| crystal | symmetry | case | theory | remark | result | experimental value |
|---|---|---|---|---|---|---|
| NbSiC2 | Pmn21 | (100) surface, 9.5 Å film | HSE06 | - | work function 4.1 eV | - |
| ZnMoO4 | P2/c | (110) surface, 10.8 Å film | HSE06 | - | mean distance to the nearest neighbour 1.809 Å; distance between the film's outermost nuclei 11.51 Å; shortest distance between two atoms 1.683 Å | - |
| Pt4CuAl3 | Fmmm | (100) surface, 4.0 Å film | PET-OMAD-S (machine-learned potential) | - | surface energy 1.8 J/m² | - |
| Sn2Ge3SeTe4(11-20) | R3m, no. 160 | 4.3 Å thin film | HSE06 | - | surface energy 0.2 J/m² | - |
| CdZnTe2 | P3m1 | Ag substituting for Zn, 1 in 9 | EV93 | - | theoretical widest gap near the Fermi level 1.278 eV; theoretical gap between filled and empty levels 0.000 eV | - |
| TiFeCoGa(1 1 0) | F-43m, no. 216 | 8.1 Å thin film | r2SCAN | doubtful | mean distance to the nearest neighbour 2.432 Å; distance between the film's outermost nuclei 6.361 Å; shortest distance between two atoms 2.394 Å | - |
| ScNi2Al2(1 0 0) | P4/nmm, no. 129 | 7.6 Å thin film | vdW-DF-cx | - | theoretical band gap 0.0 eV | - |
| Sc4AsSe4(1 1 0) | I4/m, no. 87 | 12.0 Å thin film | LDA | - | work function 4.1 eV | - |
| NaBa3Ta2O9 | P-3m1 | N substituting for O (next to 2 Ta), 1 in 18 | HSE06 | - | substitution energy 4.3 eV | - |
| Ba2PbF6 | Immm | (100) surface, 4.3 Å film | r2SCAN+SOC | doubtful: it includes the strain energy of another functional's geometry | surface energy 0.4 J/m² | - |
| FeAlGe(0 0 1) | P4/nmm, no. 129 | 5.5 Å thin film | r2SCAN | - | surface energy 1.5 J/m² | - |
| Sr2IrO3(1 0 0) | Immm, no. 71 | 5.5 Å thin film | HSE06 | - | density of states within about 0.2 eV of the Fermi level 0.322 states/eV per atom | - |
| Sb2SeTe2 | P-1, no. 2 | - | MACE-MPA-0+D3(BJ) (machine-learned potential) | without LO-TO splitting | highest zone-center phonon frequency 184 cm⁻¹ | Sb2SeTe2 (rhombohedral tetradymite-type, R-3m): highest zone-centre phonon 168 cm⁻¹ (300 K, polarised micro-Raman) |
| ZnS | Cm | Co substituting for Zn (site 2 of 5), 1 in 15 | PBEsol | - | net spin moment of the cell 3 μB; largest spin moment on one atom 2.162 μB | - |
| pyrite-type PbO2 | Pa-3 | (001) surface, 10.8 Å film | PBEsol | - | ionization potential 7.6 eV | - |
| Co8Au | I4/mmm, no. 139 | - | EAM (force field) | - | lowest optical phonon at the zone centre (negative if imaginary) 116.3 cm⁻¹ | - |
| La6RhTe2 | P31m | Y substituting for La (14-fold site), 1 in 18 | PBEsol | - | density of states within about 0.4 eV of the Fermi level 0.991 states/eV per atom | - |
| Ca2ScO3(0 0 1) | Immm, no. 71 | 14.8 Å thin film | PBEsol | - | surface energy 0.9 J/m² | - |
| MgZnIn4O8 | R3m, no. 160 | v_O^× (next to 3 In and 1 Zn), 28-atom cell, chemical potentials of the pure elements | SevenNet-0 (machine-learned potential) | - | formation energy 4.0 eV | - |
| Nb2WTiC4(11-20) | R3m, no. 160 | 6.2 Å thin film | HSE06 | doubtful: it includes the strain energy of another functional's geometry | surface energy 3.2 J/m² | - |
| Ru3RhPt2 | P3m1, no. 156 | - | r2SCAN+D3(BJ) | - | formation energy 0.0 eV per atom | - |
| Sc8ZrN6 | R-3, no. 148 | Zr_Sc^× (3-fold site), 30-atom cell, chemical potentials of the pure elements | HSE06 | doubtful: it includes the strain energy of another functional's geometry | formation energy 0.5 eV | - |
| ScZrPtPd | - | film, in (110) orientation,, around 9 angstroms thick, outermost palladium swapped out for nickel | HSE06 | - | density of states within about 0.2 eV of the Fermi level 0.581 states/eV per atom | - |
| CaZn2Sn2 | P4/nmm, no. 129 | Sn_Ca^×, cell size N_atoms = 30 | r2SCAN | - | mean outward shift of the defect site's first shell of neighbours 0.008 Å; largest shift of a host atom 0.047 Å | - |